Formula  Space group  Method  Mean atomic volume [A^3/atom]  observed
NaLiTe  Pnma  MACE-MPA-0 (machine-learned potential)  24.7  volume 25.07 Å³/atom (diffraction)